Simulation summary

Within MACE-MPA-0 (machine-learned potential), Co2PdNi2 [I4mm, No. 107] (remark: without LO-TO splitting) is found to have a maximum zone-center phonon frequency (no LO-TO splitting) of 236 1/cm.

The (010) surface plane of InGaN2 [Pmc21, No. 26] (film thickness 11.7 Å) was studied in PBE+D3, where its electron affinity χ equals 4.53 eV.

Within GGA-PBE, the (110) surface plane of NaNO2 [Imm2, No. 44] (film thickness 9.1 Å) is found to have a calculated lowest direct band-gap energy E_dir of 2.485 eV. As measured, bulk NaNO2 (Imm2) has an optical gap of 3.14 eV (293.15 K, optical absorption edge).

A neutral N vacancy in AlN [F-43m] (54-atom cell) was studied in r²SCAN (remark: doubtful), where its net spin magnetic moment per cell equals 1 μB.

Within PBE+D3(BJ), an atomically thin sheet of BiSbSeTe2 [C2/m, No. 12] (1 ML) is found to have a cleavage energy of 0.44 J m⁻².

Hf2ZrS4Se2 [C2/m] was studied in PBE+D3(BJ) (remark: doubtful), where its mean electronic dielectric constant ε∞ equals 10.60 and its directionally averaged long-wavelength refractive index equals 3.255.

Ruddlesden-Popper Ba2PbO4 was studied in SevenNet-l3i5+D3(BJ) (machine-learned potential), where its ΔEf equals -2.08 eV/atom.

Within GGA-PBE, the (11-20) surface plane of Cd2SeTe [P3m1, No. 156] (film thickness 8.9 Å) (remark: doubtful: it includes the strain energy of another functional's geometry) is found to have a surface energy σ of 0.16 J m⁻².

The (100) surface plane of GaAl4P5 [Imm2, No. 44] (film thickness 7.8 Å) was studied in HSE06@PBE, where its calculated band gap equals 2.18 eV.

The (11-20) surface plane of NaSnN [P63mc, No. 186] (film thickness 6.6 Å) was studied in r²SCAN, where its E_vac − E_VBM equals 3.51 eV.

A Mn atom occupying a Ga lattice site (Mn_Ga) in GaN (1/18 substitution) was studied in GGA-PBEsol, where its lattice parameter a equals 3.184 Å, its unit-cell edge length c equals 5.195 Å, its ⟨dNN⟩ (dopant site, 4-fold coordination) equals 1.960 Å and its per-atom volume change ΔV/V0 equals 0.195 %.

The (100) surface plane of ZrTiSi2 [Pmn21, No. 31] (film thickness 7.5 Å) was studied in GGA-PBEsol, where its electronic density of states near the Fermi level (within about 0.2 eV) equals 0.572 states/eV per atom.

Within GGA-PBE, the neutral Nb vacancy (V_Nb) in anti-NiAs-type NbN (simulation box of 36 atoms) is found to have an electronic density of states near the Fermi level (within about 0.4 eV) of 0.272 states/eV per atom.

Within GGA-PBE, the neutral Ge vacancy (V_Ge) in tetragonal Cu2CdGeSe4 (simulation box of 32 atoms) is found to have a calculated energy of the lowest unoccupied state relative to the highest occupied state of 0.000 eV.

Within GGA-PBE, Al3AsSb2 [P-4m2, No. 115] is found to have a lattice parameter a of 4.294 Å and a unit-cell edge length c of 18.17 Å.

Within PBE+D3(BJ), a P atom occupying a Se lattice site (P_Se) (site 2 of 2) in epsilon-InSe [P-6m2, No. 187] (1/16 substitution) (remark: doubtful: the moment doesn't fit the electron count, so bands are partly filled on this k-mesh) is found to have a net spin magnetic moment per cell of 0.555 μB and a largest single-site spin moment (m_max) of 0.043 μB.